Simulation summary

Crystal; Space group; lab value; Theory; Energy of formation [eV per atom]
Ir3Ni; I4/mmm; -; r2SCAN+rVV10; 0.01
In2ZnCu2S5; Cm; -; r2SCAN; -0.70
Zr2SiN; P63/mmc; -; r2SCAN; -1.24
SnLa4O8; C2/m; -; r2SCAN+U+rVV10; -3.22
KNdPdO3; C2/m; -; r2SCAN; -2.15
SnTi2N; P63/mmc; -; r2SCAN; -1.16
PbRh2Ba2; Immm; -; r2SCAN; -0.36
FePd7; I4/mmm; -; r2SCAN; -0.11
La2CdO4; C2/m; -; HSE06; -2.79
CsCl-type LaZn; Pm-3m; formation enthalpy -60 kJ/mol (give or take 0.053, at 298 K, by solution calorimetry in tin); r2SCAN; -0.33
MnSbS3; C2/m; -; r2SCAN+rVV10; -0.42
Sb2OF8; C2/c; -; r2SCAN+rVV10; -2.31